Simulation summary

[WC] L12 Ni3Pd (remark: without LO-TO splitting): ω_max(Γ) = 301 1/cm
[PET-OMAD-S (machine-learned potential)] YVO4 in I41/amd, +0.5% uniaxial strain along [001]: average κ_L at 300 K = 7.147 W m⁻¹ K⁻¹, basal-plane (⊥ c) lattice thermal conductivity at T = 300 K = 5.872 W m⁻¹ K⁻¹, κ_L along the c axis at 300 K = 9.696 W m⁻¹ K⁻¹, isotopically pure lattice thermal conductivity κ_pure at 300 K, averaged over x, y and z = 7.157 W m⁻¹ K⁻¹; vs measured: YVO4 (I41/amd): thermal conductivity 7 W/(m K) (single crystal, along a, undoped, approximate literature average); unstrained YVO4 (I41/amd): thermal conductivity 8.9 W/(m K) (in the basal plane, 295 K, quasi-one-dimensional flash method), thermal conductivity 12.1 W/(m K) (along c, 295 K, quasi-one-dimensional flash method)
[r2SCAN meta-GGA] rhombohedral Ga7N2P2As3 in #160, +1.5% biaxial strain parallel to (0001): unit cell dimension a = 3.807 angstrom, cell length c = 63.92 angstrom, density = 4.985 g/cm³, average distance from each atom to its closest neighbor = 2.226 angstrom, smallest first-neighbour distance of gallium = 1.942 angstrom, first-shell Ga bond distance (max.) = 2.438 angstrom
[MACE-MPA-0 (machine-learned potential)] rhombohedral sodium silver indium chloride NaAg2InCl6 in #146: B_0 = 26 GPa
[r2SCAN meta-GGA] trigonal beryllium cadmium zinc selenide Be2CdZnSe4 in #156: formation energy = -0.78 eV atom⁻¹
[vdW-DF2] dolomite-type BaB2SnO6: formation energy = -2.66 eV atom⁻¹
[HSE06 hybrid DFT] triclinic strontium iridium bismuth oxide Sr2IrBiO6 in #2, at the lattice parameters of Ba2IrBiO6 (remark: doubtful): theoretical band gap E_g = 0.92 eV
[r2SCAN+rVV10] palmierite-type Ba3Nb2O8 in R-3m, -2% biaxial strain in the (10-10) plane: atomic volume = 16.8 Å³/atom; vs measured: unstrained Ba3Nb2O8 (R-3m): volume 17.29 Å³/atom (diffraction)